Computed values

SevenNet-l3i5+D3(BJ) (machine-learned potential) gives GaAl2Bi3 (Imm2) a volume of 32 Å³/atom. SevenNet-l3i5 (machine-learned potential) gives Ag6CS (P-6m2) a volume of 18 Å³/atom. r²SCAN gives Sn6GeSi3 (Cm) a volume of 29 Å³/atom. BLYP gives NbW (Cmmm) a volume of 18 Å³/atom. In experiments on Si (Fd-3m), the volume is 20.02 Å³/atom (298 K, diffraction). SevenNet-0 (machine-learned potential) gives R8 silicon a volume of 18 Å³/atom. PBEsol gives B2 CuZr (ε_[110] = -0.5%, uniaxial) a volume of 17 Å³/atom. SevenNet-0 (machine-learned potential) gives HgZn7S6Te2 (P3m1) a volume of 23 Å³/atom. PBEsol predicts that In4SbBi3 (Amm2) (-1.6% uniaxial strain along [010]) has a volume of 29 Å³/atom. PBE gives NbCrN2 (Pmm2) a volume of 10 Å³/atom. vdW-DF-C09 predicts that Pb4SnSe4Te (R3m) has a volume of 30 Å³/atom. Experimentally, CaAl2Ge2 (P-3m1) has a volume of 21.68 Å³/atom (293 K, diffraction). PET-OMat-S (machine-learned potential) predicts that CaAl2Ge2 (P-3m1) has a volume of 22 Å³/atom. PBEsol gives SrCaRu2O6 (P4/mmm) (under 12 GPa) a volume of 11 Å³/atom. EAM (force field) predicts that TiWCo6 (P4/mmm) (+2.25% biaxial strain in the (001) plane) has a volume of 12 Å³/atom. When CdS (P63mc) is measured, the volume is 25.12 Å³/atom (diffraction). SCAN predicts that wurtzite cadmium(II) sulfide (P63mc) has a volume of 25 Å³/atom. PET-OMAD-S (machine-learned potential) gives TaWCN (P3m1) a volume of 11 Å³/atom. In the lab, unstrained TlTe (I4/mcm) shows a volume of 32.37 Å³/atom (diffraction). MACE-MPA-0 (machine-learned potential) predicts that thallium monotelluride (TlTe) (I4/mcm) (under biaxial strain of +2% in the (100) plane) has a volume of 35 Å³/atom. MS2 gives InGaN2 (P3m1) a volume of 14 Å³/atom. LDA predicts that InAl5N6 (R32) has a volume of 10 Å³/atom. PBEsol gives LaPt2Si2 (P4/nmm) a volume of 18 Å³/atom. MACE-MPA-0 (machine-learned potential) predicts that Zn2InGaAl2O8 (Pm) has a volume of 11 Å³/atom. In experiments on Mo3Si (Pm-3n), the volume is 14.58 Å³/atom (diffraction). MACE-MPA-0 (machine-learned potential) gives A15 trimolybdenum silicide (Pm-3n) a volume of 15 Å³/atom. As measured, SrSnO3 (Pnma) at ambient pressure has a volume of 13.07 Å³/atom (diffraction). rigid-ion Morse (force field) predicts that cubic SrSnO3 (Pm-3m) (at 5 GPa) has a volume of 13 Å³/atom. PBE gives Mg8S4Se3Te (P3m1) a volume of 26 Å³/atom. PET-MAD-S 1.6 (machine-learned potential) predicts that BaTiTe3 (P63/mmc) (under biaxial strain of -1% in the (0001) plane) has a volume of 32 Å³/atom.